DFT results

crystal & symmetry & case & functional & remark & highest optical phonon frequency at Γ [cm^-1] & experimental value \\
\hline
rhombohedral YGaSe3 & R3m & - & rev-vdW-DF2 & without LO-TO splitting & 277 & - \\
cubic MoGe & P2_13 & - & HSE & without LO-TO splitting & 312 & - \\
MgInZr8Au2 & I4/mmm & - & GGA-PBEsol & without LO-TO splitting & 255 & - \\
tetragonal monostrontium ruthenate (SrRuO3) & I4/mcm & +2% uniaxial strain along [001], other dimensions held & r²SCAN & without LO-TO splitting & 647 & - \\
tetragonal Sn13C & I-4m2 & - & PET-OMat-S (machine-learned potential) & without LO-TO splitting & 307 & - \\
triclinic PbGeCl2I2 & P-1 & - & rVV10 & without LO-TO splitting & 231 & - \\
trigonal LaAlWO6 & P312 & - & r²SCAN & without LO-TO splitting & 823 & - \\
tetragonal Zn5S4Te & I-4m2 & - & LDA & without LO-TO splitting & 327 & - \\
CdHgZn2S4 & Cm & -1.5% uniaxial strain along [010] & GGA-PBEsol & without LO-TO splitting & 319 & - \\
AcLaTl2Se2S2 & P2/m & - & GGA-PBEsol & without LO-TO splitting & 223 & - \\
Al3PAsSb & Cm & +6.75% shear strain between [010] and [001] & HSE & without LO-TO splitting & 423 & - \\
triclinic selenium monosulfide (SeS) & P1 & +3% biaxial strain in the (010) plane & rVV10 & doubtful: it relaxed to a cell whose proportions differ from the given one's by over 8%; without LO-TO splitting & 378 & - \\
monoclinic Rb2KTlI4 & P2/m & -2.4% uniaxial strain along [100] & r²SCAN & without LO-TO splitting & 108 & - \\
Sr2Sc2O2S3 & C2/m & - & MACE-MPA-0+D3(BJ) (machine-learned potential) & without LO-TO splitting & 681 & - \\
tetragonal trilithium arsenate (Li3AsO4) & I-42m & - & AM05 & without LO-TO splitting & 737 & Li3AsO4 (Pnma): highest zone-centre phonon = 888 cm⁻¹ (powder, infrared absorption) \\
rhombohedral Al6BAs7 & R3m & - & PET-OMat-S (machine-learned potential) & without LO-TO splitting & 612 & - \\
tetragonal YPd2Ge2 & I4/mmm & +1% uniaxial strain along [100] & PET-OMat-S (machine-learned potential) & without LO-TO splitting & 255 & - \\
AlAu2Cu9 & P-3m1 & - & EAM (force field) & without LO-TO splitting & 285 & - \\
tetragonal Y4Al2O & I4/mmm & - & HSE & without LO-TO splitting & 438 & - \\
orthorhombic In2Ga2AsSb3 & Pmm2 & - & PET-OMat-S (machine-learned potential) & without LO-TO splitting & 210 & - \\
monoclinic Ta2Ru2NiCo3 & C2/m & - & GGA-PBEsol & without LO-TO splitting & 289 & - \\
tetragonal In4BiSb3 & I4mm & - & GGA-PBEsol & doubtful: it relaxed to a cell whose proportions differ from the given one's by over 8%; without LO-TO splitting & 141 & - \\
tetragonal In2AlNAs2 & I-4m2 & +0.5% biaxial strain in the (001) plane & r²SCAN & without LO-TO splitting & 427 & - \\
trigonal Ge3Si5C8 & P3m1 & - & PET-MAD-S 1.6 (machine-learned potential) & without LO-TO splitting & 888 & - \\
trigonal Hg4SSe3 & P3m1 & - & GGA-PBEsol & without LO-TO splitting & 246 & - \\
KTe & Pbam & - & GGA-PBEsol & without LO-TO splitting & 148 & - \\
cubic Ce3InN & Pm-3m & - & MACE-MPA-0 (machine-learned potential) & without LO-TO splitting & 297 & - \\
monoclinic Na2BiInS4 & P2/m & on the lattice of Na2BiInSe4 & SevenNet-0 (machine-learned potential) & without LO-TO splitting & 236 & - \\
tetragonal CsCl2 & I4/mmm & - & r2SCAN+D4 & without LO-TO splitting & 339 & - \\
orthorhombic LaRu2B2 & Fddd & - & SevenNet-l3i5 (machine-learned potential) & without LO-TO splitting & 745 & - \\
CsCl-type KH & Pm-3m & +1.2% biaxial strain in the (001) plane & r²SCAN & without LO-TO splitting & 410 & - \\
tetragonal CdSc2Ag & P4/mmm & on the lattice of CdY2Ag & WC & without LO-TO splitting & 158 & - \\